Formula, Symmetry, Case, lab value, Functional, Result
Ge₂RhY, No. 71, -, -, "r2SCAN, from the Fermi surface", mean plasma frequency 3.21 eV
Ca₂N₄NbTa, No. 166, -, -, r2SCAN+rVV10, width of the clear window above the lowest plasmon 0.00 eV; width of the hyperbolic range of photon energy 0.38 eV; chroma C* 16; lightness L* 59; redness a* -16; yellowness b* -2
Na4BaP2, R-3m, -, -, r²SCAN, electronic permittivity by r2SCAN 6.87
BaMgSn, No. 129, -, -, r²SCAN, density 4.67 g/cm³; energy above competing phases -89 meV/atom; cohesive energy 3.03 eV/atom; states at Fermi level 0.09 per eV per atom
MgSe, No. 194, -, "MgSe (cubic): density = 4.2 g/cm³; MgSe (zinc blende, F-43m): band gap = 4.05 eV (300 K)", HSE06, calculated least direct gap 2.92 eV; density 3.49 g/cm³; energy above competing phases 46 meV/atom
IO₈Os₂Rb, No. 194, -, -, r2SCAN+rVV10, calculated least direct gap 1.44 eV
B₂Cd₃O₆, No. 167, -, -, DD-r2SCANH with spin-orbit coupling, excess of the least direct gap over the band gap by DD-r2SCANH 0.15 eV
Ir₄MgRh₄, No. 139, "wavelength: 633, thickness: 10", -, PBEsol, mean absorption of a small sphere in water from 400 to 700 nm 8.5 μm² per μm³; mean absorption of a small sphere in water from 700 to 1350 nm 2.1 μm² per μm³; mean ε2 of the transitions between bands from 800 to 2500 nm 95.1
LaPtPb, P-62m, -, -, linear response in r2SCAN, electron-phonon coupling λ in r2SCAN 0.34
Hg₃Y, No. 194, -, -, r2SCAN+rVV10, net magnetic moment 0.0 μB per atom
HfS₆Sn₂, No. 164, -, -, r2SCAN+rVV10, calculated band gap 1.5 eV
CsN₆Rb, No. 83, -, -, r²SCAN, volume 20 Å³ per atom
SrTl₃, No. 194, -, -, PBEsol with the coupling to phonons, Sommerfeld coefficient γ 10.11 mJ/(mol K²)
CsCu₂S₂, No. 139, -, -, r²SCAN, density 4.99 g/cm³; cohesive energy 3.58 eV/atom; states at Fermi level 0.61 per eV per atom
rock-salt NZr, No. 225, -, "NZr (Fm-3m): plasma energy = 7.35 eV (film, 295 K, Drude-Lorentz fit to published optical spectra)", r²SCAN, plasma energy in r2SCAN 8.90 eV; resistivity at 300 K of a square wire 8 nm wide in r2SCAN 20.8 μΩ cm; phonon-limited resistivity at 77 K by Ziman's formula 1.39 μΩ cm; rise of the phonon-limited resistivity with temperature at 300 K in r2SCAN 0.42 % per K; Drude lifetime of the electrons at 300 K in r2SCAN 4.3 fs; ratio of the highest to the lowest resistivity by direction in r2SCAN 1
BaMg₂S₃, No. 9, -, -, "r2SCAN, of the electrons alone, at long wavelengths", refractive index 2.050; birefringence 0.073
GaLaO₃, No. 74, -, -, r²SCAN, "electronic permittivity 4.65; lowest optical vibration at Γ 56 cm⁻¹; highest vibration at Γ, with the longitudinal shift 718 cm⁻¹; mean frequency of the polar vibrations 182 cm⁻¹"
Nb₂Ti, No. 139, -, -, r²SCAN, volume 18 Å³ per atom
KCu2Sb4, Fddd, -, -, r2SCAN+rVV10, "highest vibration at Γ, without the longitudinal shift 212 cm⁻¹; lowest optical vibration -23 cm⁻¹"
Cl₅GeMg₂P, No. 156, -, -, r2SCAN+rVV10, net magnetic moment 0.0 μB per atom
AlPS₄, No. 82, -, -, r2SCAN+rVV10, "highest vibration at Γ, without the longitudinal shift 550 cm⁻¹; strongest Raman line between 120 and 400 cm⁻¹ 291 cm⁻¹; scattering efficiency of the strongest Raman line between 120 and 400 cm⁻¹ 684.9 10⁻⁹ per cm and steradian; scattering efficiency of all the Raman lines between 120 and 400 cm⁻¹, longitudinal ones aside 1378.6 10⁻⁹ per cm and steradian; share of the strongest Raman line between 120 and 400 cm⁻¹ in the spectrum's area 31 %"
CdKSn₃, No. 107, -, -, r²SCAN, volume 31 Å³ per atom
NiRhBe2, Fm-3m, -, -, r²SCAN, volume 10 Å³ per atom
SrCd2P2, P-3m1, -, "band gap = 1.29 eV (a direct gap, at 298 K, by photoluminescence, on a powder)", r²SCAN, calculated least direct gap 1.22 eV